rhombohedral GeSc2Te4 in R-3m by r²SCAN+rVV10 => volume per atom 31.2 Å^3/atom
Sn2Ge2Si3 in R3m, -1.6% biaxial strain in the (0001) plane by SevenNet-l3i5 (machine-learned potential) => volume per atom 24.8 Å^3/atom
tetragonal SmNiRuGe2 in I-4m2 by HSE12 (remark: doubtful: the run may have ended in a false, metastable or unconverged electronic or spin state) => volume per atom 17.9 Å^3/atom
tetragonal Zr4MnPd3 in P4/mmm by HISS => volume per atom 18.0 Å^3/atom
InAlPAs in Pmm2, +1.5% uniaxial strain along [001] by PBEsol => volume per atom 24.1 Å^3/atom
cubic UCu5 in F-43m by r2SCAN => volume per atom 14.0 Å^3/atom
cubic Ta4CoRh in F-43m by SevenNet-l3i5 (machine-learned potential) (remark: not the ground state) => volume per atom 17.5 Å^3/atom
monoclinic K2PdMg2Cl8 in C2/m by PET-OMat-S (machine-learned potential) => volume per atom 26.9 Å^3/atom
LaYCu2Si2 in P-3m1 by PBEsol => volume per atom 19.3 Å^3/atom
Ru3Pd3Al5Sn in Cmm2 by PBEsol => volume per atom 14.1 Å^3/atom
cubic Nb4GaS8 in F-43m by MACE-MPA-0 (machine-learned potential) => volume per atom 19.9 Å^3/atom [measured: volume 19.15 Å³/atom (50 K, diffraction)]
tetragonal Ag3SiTe4 in I-42m by PET-OMat-S (machine-learned potential) => volume per atom 31.2 Å^3/atom
triclinic AlGa4NP4 in P1, under biaxial strain of -1.6% in the (001) plane by PBEsol => volume per atom 17.6 Å^3/atom
Mg4Hg2STe5 in P3m1, at 1 GPa by PBEsol => volume per atom 24.7 Å^3/atom
tetragonal In3P2Sb in I4/mmm, pressure: 1 GPa by PBEsol => volume per atom 22.5 Å^3/atom
monoclinic Sn2PtS6 in C2/m, under biaxial strain of -0.5% in the (001) plane by HSE06+D3 => volume per atom 21.8 Å^3/atom
monoclinic ordered K1.5Na0.5AuAs in Pm, pressure: 8 GPa by r2SCAN => volume per atom 22.9 Å^3/atom
H4SnNCl3 in R3 by HSE06 => volume per atom 20.7 Å^3/atom
WCoNi2Al4 in P4/mmm by PET-OMat-S (machine-learned potential) (remark: doubtful: it relaxed to a cell whose proportions differ from the given one's by over 8%) => volume per atom 12.9 Å^3/atom
Hf2Sn3S10 in P-3m1 by r²SCAN+D3(BJ) => volume per atom 22.6 Å^3/atom
orthorhombic ordered Mg0.2Hg0.4Zn0.4Te in C2221 by PET-OMat-S (machine-learned potential) => volume per atom 33.4 Å^3/atom
cubic ordered PuSe0.25S0.75 in Pm-3m, under biaxial strain of +1.6% in the (001) plane by PBEsol => volume per atom 22.4 Å^3/atom
C1b NiMnSb, under biaxial strain of +2.25% in the (001) plane by LDA => volume per atom 16.2 Å^3/atom [measured: unstrained NiMnSb (F-43m): volume 17.16 Å³/atom (diffraction)]
monoclinic C6H6N2OS2 in P21, pressure: 0.5 GPa by HSE06+D3(BJ) => volume per atom 10.9 Å^3/atom [measured: C6H6N2OS2 (P21) at ambient pressure: volume 11.79 Å³/atom (203 K, diffraction)]
rhombohedral Pd3Cu2In2 in R-3m, under biaxial strain of +0.5% in the (0001) plane by PBEsol => volume per atom 15.6 Å^3/atom
TaNb2WTe8 in Imm2 by rVV10 => volume per atom 27.5 Å^3/atom
tetragonal MnFe2Pt2Ni in P4/mmm by r2SCAN (remark: not the ground state) => volume per atom 13.4 Å^3/atom
monoclinic NaLi2Ba3SbBi2 in Cm by PBEsol => volume per atom 33.1 Å^3/atom
cubic InSn2TaO6 in Fm-3m by PBEsol => volume per atom 13.6 Å^3/atom
Cr5Al2C3 in R-3m by r2SCAN => volume per atom 11.1 Å^3/atom
Li2Ba7Sn2P12O40 in P-1 by r2SCAN => volume per atom 14.6 Å^3/atom
orthorhombic NiPtSi2 in Pmn21 by HSE06 => volume per atom 13.5 Å^3/atom